We ran GGA-PBE on the (11-20) HfWN2 surface (P-6m2, #187) (7.3 Å film) and found that its electron work function is 4.2 eV.

We ran GGA-PBEsol on a (001) thin film of titanium (about 12 Å thick, with Fe for the outermost Ti) and found that its electron work function is 4.2 eV.

In the lab, TaS2 (P63/mmc) shows a work function of 5.6 eV. We ran GGA-PBE on a sheet of 2H-TaS2 (P63/mmc) (5 layers) and found that its electron work function is 6.0 eV.

We ran r2SCAN+rVV10 on the (100) Ni2GeSi surface (P2_1, #4) (14.0 Å film) and found that its electron work function is 4.7 eV.

We ran r²SCAN on the (001) CoAl6 surface (C2/m, #12) (12.7 Å film) and found that its electron work function is 4.1 eV.

We ran r2SCAN+D3(BJ)+SOC on the (110) B2 ruthenium aluminide surface (Pm-3m, #221) (6.4 Å film) and found that its electron work function is 4.8 eV.

When the (10-10) Mn3Ir surface (P6_3/mmc, #194) (13.4 Å film) is calculated with GGA-PBEsol (remark: doubtful), the electron work function is 5.0 eV.

When the (100) CoPd surface (Pmmn, #59) (7.9 Å film) is calculated with LDA, the electron work function is 4.6 eV.